First-principles data

MS0 predicts that SrMgLa2 [Pmm2, No. 25] has a volume of 36.7 Å³/atom.
DD-r2SCANH gives Ruddlesden-Popper distrontium titanate [I4/mmm, No. 139] ([110], [001] shear strain component = +1.2%) a computed band gap of 4.30 eV. When unstrained Sr2TiO4 (I4/mmm) is measured, the band gap is 3.52 eV (powder, 295 K, diffuse reflectance).